| compound | space group | system | theory | remark | result | experiment |
|---|---|---|---|---|---|---|
| BiLa2Te | Pmmm | - | r²SCAN+SOC | - | N(E) within ~0.4 eV of EF 0.525 states/eV per atom; relative energy E_rel (reference: I41/amd ordering) 0.431 meV/atom | - |
| trirutile manganese antimonate | - | - | PBEsol | not the ground state | N(E) within ~0.4 eV of EF 0.211 states/eV per atom; near-EF spin polarization 60.70 %; maximum local spin moment 4.179 μB | MnSb2O6 (P321): ordered moment = 4.12 μB (for Mn, 6 K, neutron powder diffraction) |
| Sn4S5Se2Te | P3m1 | ε_[11-20] = -2.25%, uniaxial | r²SCAN+D3(BJ) | - | N(E) within ~0.4 eV of EF 0.139 states/eV per atom; strain energy per atom 4.158 meV/atom; applied uniaxial stress (σ > 0 for tension) -2.317 GPa | - |
| PuGe2 | C2/c | +2.25% uniaxial strain along [001] | HSE06 | - | N(E) within ~0.4 eV of EF 0.350 states/eV per atom; maximum local spin moment 4.921 μB | - |
| RuPd2CoGe8 | C2 | - | PBEsol | - | N(E) within ~0.4 eV of EF 0.350 states/eV per atom | - |
| Pd9Mn7 | I4/mmm | - | r²SCAN | not the ground state | N(E) within ~0.4 eV of EF 0.317 states/eV per atom; near-EF spin polarization -20.15 %; maximum local spin moment 4.185 μB | - |
| Nb4WCr3N4 | Amm2 | +0.5% uniaxial strain along [100] | PBEsol | - | N(E) within ~0.4 eV of EF 0.378 states/eV per atom; strain energy per atom 0.396 meV/atom; applied uniaxial stress (σ > 0 for tension) 2.274 GPa | - |
| Ru7MnTa4Hf4 | P-43m | - | PBEsol | - | N(E) within ~0.4 eV of EF 0.827 states/eV per atom; polycrystalline shear modulus in the Voigt-Reuss-Hill approximation 82.78 GPa; E_VRH 222.8 GPa; C11 345.8 GPa; C12 187.9 GPa; C44 85.41 GPa | - |